Calculated properties

formula, space group, case, method, remark, theoretical band gap [eV], lab value
Ba₁₁Te₉F₄, R3̄m, -, HSE06, -, 2.3, -
SrAl₆ intermetallic, Cmmm, -, GGA-PBEsol, -, 0.0, -
LiCaAlF6, P-31c, -, HSE06, -, 10.2, optical gap = 11.07 eV (VUV absorption edge at 112 nm)
lanthanum yttrium aluminum oxide (LaYAl₂O₆), P2₁/m, -, DD-r2SCANH with spin-orbit coupling, -, 7.2, -
Ba₂YAlPo₅, Cmc2₁, -, HSE06, -, 1.1, -
barium calcium bismuth oxide (Ba₂Ca₂Bi₂O), I4/mmm, -, HSE06, -, 0.9, -
yttrium silver sulfide (YAgS₂), Pnma, -, HSE06, -, 3.2, -
scandium gallium oxide (ScGaO₂), R3m, -, HSE06+D3, -, 1.6, -
NaBH₃, C2/m, -, PBE0, -, 6.5, -
L12 LaPb₃, -, -, GGA-PBE, -, 0.0, "band gap = 0 eV (Cu3Au type, a metal, no gap)"
LuSeCl, Pmmn, -, HSE06, -, 3.1, -
samarium rhenium oxide (Sm₃ReO₈), P2₁/c, -, HSE06, 4f levels left out, 3.0, -
barium ruthenium mercury arsenide (Ba₂Ru₂HgAs₂), Amm2, -, HSE06, -, 0.0, -
Sr3SnSe4, Pmm2, -, HSE06, -, 2.2, -
SrRh4Ge4, I4/m, no spin, r²SCAN, -, 0.0, -
K3ZnAlO4, I222, -, DD-r2SCANH with spin-orbit coupling, -, 6.0, -